Calculated properties

Calculations on ReB4 [P63/mmc] with PBE yield a bulk elastic modulus of 310 GPa.

In the lab, TiNiSn (F-43m) shows a bulk modulus of 124.9 GPa. With optB88-vdW, we obtain for half-Heusler TiNiSn a bulk elastic modulus of 126 GPa.